In3Al2P3Sb2 [Cm], (010) surface, 4.2 Å film
functional: PBEsol+D3(BJ)
ionisation energy: 5.23 eV

NiV$_{2}$Se$_{6}$ [C2/m, #12]
functional: rVV10
near-Fermi-level density of states (DOS, window half-width ≈ 0.2 eV): 0.339 states/eV per atom

SrNbNO$_{2}$(100) surface [I4cm, #108], 5.5 Å thick film
functional: hybrid DFT (HSE06)
calculated minimum direct energy gap: 3.660 eV
experiment: bulk SrNbNO2 (alloy, I4/mcm): band gap = 1.9 eV (optical absorption edge)

Mg$_{2}$Co$_{2}$Ge [C2/m, #12], zinc-on-germanium substitution (ZnGe), substitution level 1/6
functional: DFT (r2SCAN)
remark: doubtful: the cell isn't fully relaxed
near-Fermi-level density of states (DOS, window half-width ≈ 0.4 eV): 0.540 states/eV per atom
spin polarization ratio near the Fermi energy: -6.32 %
M$_{tot}$ per cell: 6.26 Bohr magnetons
max. atomic spin moment m$_{s}$: 1.303 Bohr magnetons

Sc3In3Ga2N8 [Cm]
functional: hybrid DFT (HSE06)
calculated largest spacing between adjacent energy levels near the Fermi level: 2.281 eV
calculated HOMO-LUMO gap: 2.281 eV

FeZn$_{2}$(001) surface [I4$_{1}$/amd, #141], 10.9 Å thick film
functional: DFT (r2SCAN)
near-Fermi-level density of states (DOS, window half-width ≈ 0.2 eV): 0.485 states/eV per atom
spin polarization ratio near the Fermi energy: -29.03 %
max. atomic spin moment m$_{s}$: 2.927 Bohr magnetons

AcCuF6 [R-3m], (11-20) surface, 10.7 Å film
functional: DFT (PBEsol)
ionisation energy: 8.58 eV

TaZn$_{2}$Al$_{5}$ [C2/m, #12]
functional: MGGAC
near-Fermi-level density of states (DOS, window half-width ≈ 0.4 eV): 0.331 states/eV per atom

MoNi$_{5}$(10$\bar{1}$0) surface [P$\bar{6}$2m, #189], 15.1 Å thick film
functional: mBEEF
vacuum work function: 4.76 eV

NaLiTe(001) surface [Pnma, #62], 8.3 Å thick film
functional: hybrid DFT (HSE06)
calculated minimum direct energy gap: 2.789 eV

TaNbAsP [P1, #1], hafnium-on-niobium substitution (HfNb) (next to 2 As and 4 P), substitution level 1/12
functional: optB86b-vdW
remark: doubtful: it includes the strain energy of another functional's geometry
energy of substitution: -0.44 eV

Bi$_{3}$InO$_{6}$ [R$\bar{3}$, #148]
functional: hybrid DFT (HSE06)
calculated largest spacing between adjacent energy levels near the Fermi level: 3.505 eV
calculated HOMO-LUMO gap: 3.505 eV

CsRbNa$_{2}$Se$_{2}$ [P4mm, #99], strontium-on-sodium substitution (SrNa), substitution level 1/8
functional: DFT (PBEsol)
energy of substitution: 0.15 eV

ordered W$_{0.4}$Mo$_{0.6}$S$_{2}$ [Cm, #8]
functional: SevenNet-0+D3(BJ) (machine-learned potential)
volume: 17.2 A^3/atom

LaTi2O6 [I-42m], Sr substituting for La, 1 in 4
functional: DFT (r2SCAN)
energy of substitution: 3.52 eV

NaAgF$_{2}$ [P6$_{3}$/mmc, #194]
functional: DFT (PBEsol)
lattice parameter a: 3.224 angstrom
unit-cell edge length c: 11.69 angstrom